DFT results

1. Cd2SSe (space group P3m1): PBE+D3(BJ) (remark: without LO-TO splitting) highest phonon wavenumber at q = 0 (without LO–TO splitting) 303 cm⁻¹
2. wurtzite magnesia, ε = -2.4% along [1-100], all other strain components zero: MACE-MPA-0+D3(BJ) (machine-learned potential) lowest zone-center optical phonon frequency (negative if imaginary) 170.9 cm⁻¹
3. TaVO5 (space group Pmn21), -1.5% biaxial strain in the (100) plane: DFT (PBE) cell volume per atom 13 Å^3/atom; vs lab value: unstrained TaVO5 (Pnma): volume 16.19 Å³/atom (diffraction)
4. EuPd2Sn2 (space group P4/nmm): DFT (PBEsol) cell volume per atom 22 Å^3/atom
5. SnO2, sheet: DFT (PBE) mean 2D Young's modulus 110.5 N/m
6. cubic tungsten carbide, at the lattice parameters of TaC: DFT (PBE) density of states N(E) averaged over approximately E_F ± 0.2 eV 0.585 states/eV per atom
7. Heusler AlCu2Zr (space group Fm-3m): EAM (force field) cell volume per atom 15 Å^3/atom
8. SSeW (space group P-3m1), ε_[1-100] = -1.2%, uniaxial: PBE+D3(BJ) unit-cell parameter a 3.187 Å, lattice constant c 12.48 Å, density 8.858 g cm⁻³, mean NN distance 2.443 Å, minimum distance from S to its nearest neighbors 2.404 Å, maximum distance from S to its first-shell neighbors 2.413 Å
9. CoNi3Si8 (space group P4/mmm): DFT (LDA) cell volume per atom 13 Å^3/atom
10. In2GaNAs2 (space group P3m1): DFT (PBE) cell volume per atom 23 Å^3/atom
11. BrMoTe4 (space group P-1), at p = 4 GPa: DFT (LDA) directionally averaged hole effective mass (harmonic mean) 0.555 m_e
12. Co4NbTa (space group R-3m), ε_biax = +3% in the (0001) plane: DFT (PBEsol) magnetic moment 0.2 μB/atom
13. scandium aluminate (space group R-3c), at p = 10 GPa: DFT (PBEsol) volume change -4.435 %
14. β-MoGe2 (space group I4/mmm), +1% biaxial strain in the (001) plane, other dimensions held: r2SCAN+rVV10 calculated electronic band gap 0.0 eV; vs lab value: unstrained MoGe2 (phase not stated): band gap 0 eV (metallic, no gap)
15. ErCo2In3 (space group Cmcm): DFT (PBE) cell volume per atom 19 Å^3/atom
16. body-centered tetragonal zinc(II) oxide: GW (G₀W₀@PBE) calculated electronic band gap 1.8 eV; vs lab value: ZnO (hexagonal): band gap 3.3 eV (4 K, direct)
17. VFeSb (space group F-43m): DFT (r2SCAN) (remark: without LO-TO splitting) highest phonon wavenumber at q = 0 (without LO–TO splitting) 280 cm⁻¹
18. B7N8Sb (space group P-6m2): r2SCAN+rVV10 density of states N(E) averaged over approximately E_F ± 0.4 eV 0.108 states/eV per atom
19. alpha-CsCrCl3 (space group P63/mmc), spins ferromagnetic: DFT (PBE) heat of formation -1.4 eV per atom
20. hafnium orthosilicate (space group F-43m), ε_biax = -1.5% in the (001) plane: DFT (PBE) static relative permittivity 4; vs lab value: unstrained HfSiO4 (I41/amd): static permittivity 9.71 (powder, LCR meter at 1 MHz)
21. AlCu2InO4 (space group P-3m1): RPBE cell volume per atom 13 Å^3/atom
22. B2FeNi3 (space group Fmm2), ε = +3% along [010], all other strain components zero: DFT (PBEsol) (remark: not the ground state) magnetic moment 0.4 μB/atom
23. InN3Sc2 (space group P-3m1), ε_biax = +1.6% in the (0001) plane: DFT (PBE) strain component in the direction normal to (0001) -0.780 %
24. Hf2NbO8V (space group Cmm2): WC density of states N(E) averaged over approximately E_F ± 0.4 eV 0.323 states/eV per atom, spin polarisation in the vicinity of the Fermi level 98.70 %, maximum site-projected spin moment 1.692 Bohr magnetons
25. GaIn3O6 (space group R3), ε_biax = -3% in the (0001) plane: HSE06@PBE calculated electronic band gap 2.8 eV
26. RuCuAl2 (space group Cmme), -2.4% uniaxial strain along [100]: DFT (r2SCAN) unit-cell parameter a 4.948 Å, lattice constant b 8.188 Å, lattice constant c 5.134 Å, density 6.979 g cm⁻³, mean NN distance 2.510 Å, minimum distance from Cu to its nearest neighbors 2.474 Å
27. AuIn2 (space group P-3m1): DFT (LDA) (remark: doubtful) Fermi velocity averaged over the Fermi surface 10.91 10⁵ m/s
28. As2Ga3Sb (space group P3m1): DFT (PBEsol) cell volume per atom 25 Å^3/atom
29. HfSSe (space group P3m1): PBE+D3(BJ) density 7.007 g cm⁻³, mean NN distance 2.579 Å, unit-cell parameter a 3.656 Å, lattice constant c 5.927 Å, mean bond length between the Hf site and its 6 nearest neighbours 2.601 Å
30. Re2SSe7W2 (space group P3m1): r2SCAN+D3(BJ) density 9.173 g cm⁻³, mean NN distance 2.501 Å, unit-cell parameter a 3.287 Å, lattice constant c 25.63 Å, mean bond length between the W site and its 6 nearest neighbours 2.504 Å
31. AuPb2Sn2 (space group Aea2): SevenNet-0 (machine-learned potential) (remark: doubtful: it relaxed to a cell whose proportions differ from the given one's by over 8%) heat of formation -0.1 eV per atom
32. O8Ru3W (space group P2/m): r2SCAN+rVV10 (remark: doubtful: it includes the strain energy of another functional's geometry) heat of formation -1.5 eV per atom